compound, symmetry, system, method, remark, result, measured
GaCuNi2, P4/mmm, -, HSE, -, calculated band gap 0.0 eV, -
InAlSb2, P-4m2, -1.6% biaxial strain in the (001) plane, MS0, -, "energy relative to the unstrained cell 3.825 meV/atom; mean in-plane stress, positive in tension -1.236 GPa", -
Mg2AuGa3, Pmm2, -, GGA-PBEsol, -, lowest optical phonon at the zone centre (negative if imaginary) 33.92 cm⁻¹, -
In6TiHfSc4, I4/mmm, "under biaxial strain of +2.25% in the (001) plane, other dimensions fixed", GGA-PBEsol, -, "spin polarisation near the Fermi level 13.95 %; largest spin moment on one atom 0.351 μB; energy relative to the unstrained cell 11.60 meV/atom; mean in-plane stress, positive in tension 3.756 GPa", -
B3N2As, C222, -, GFN1-xTB (tight binding), -, lowest optical phonon at the zone centre (negative if imaginary) 243.5 cm⁻¹, -
K2RbCsI4, P2/m, at 1 GPa, GGA-PBEsol, -, volume 44 Å³/atom, -
InCdAlO4, R3m, -, vdW-DF3-opt1, -, volume 12 Å³/atom, -
Pb4Sr, I4/mmm, -, HSE, without LO-TO splitting, top optical phonon 104 cm-1, -
SnZn4SiO8, I-4, -, GGA-PBEsol, without LO-TO splitting, top optical phonon 845 cm-1, -
Cu4Cd2S3Se3, P3m1, -, PET-MAD-S 1.6 (machine-learned potential), -, elastic constant C44 13.46 GPa; Poisson's ratio (Hill average) 0.406; longitudinal speed of sound in a polycrystal 4.001 km/s; transverse speed of sound in a polycrystal 1.588 km/s; elastic Debye temperature 194.4 K, -
InMnAgTe3, P1, -, WC, -, largest spin moment on one atom 4.177 μB, -
Ag2ZnSnS2Te2, Fmm2, -, HSE, -, volume 28 Å³/atom, -
RbLiTeI6, P312, -, r²SCAN, doubtful, hole mass (harmonic mean over directions) 3.060 m_e, -
scheelite-type TcRbO4, I4_1/a, -, GGA-PBEsol, without LO-TO splitting, top optical phonon 923 cm-1, -
orthorhombic YLaO3, Pnma, at 6 GPa, r2SCAN+D3(BJ)-ATM, -, static permittivity 33, "YLaO3 (Pnma): static permittivity = 29 (film, La2O3 and Y2O3 combined 1:1)"
LiZn2GaMg, I-4m2, -, AM05, -, energy of formation 0.0 eV/atom, -
Rb2Cu2SSe, Amm2, -, r2SCAN+D3(BJ), without LO-TO splitting, top optical phonon 410 cm-1, -
W2Co3Cu, R-3m, -, HSE, -, spin polarisation near the Fermi level -10.18 %; largest spin moment on one atom 2.179 μB, -
CsRbBr2, R-3m, -, r²SCAN, -, calculated smallest direct gap 4.875 eV, -
Pb7Ge4Si, P3m1, -, PET-OMat-S (machine-learned potential), -, energy of formation 0.3 eV/atom, -
delta-Ni2Al3, -, -1% uniaxial strain parallel to [11-20], r²SCAN, -, mean transverse strain 0.230 %, -
MgGeN2, P63/mmc, -, GGA-PBEsol, -, calculated smallest direct gap 0.278 eV, "MgGeN2 (Pna21): band gap = 4.28 eV (film, optical transmittance)"
W2MoS5Te, P3m1, -, LDA, doubtful: it includes the strain energy of another functional's geometry, energy of formation -0.8 eV/atom, -
Zr2Se, P6_3/mmc, -, RPA@r2SCAN, -, energy of formation -1.0 eV/atom, -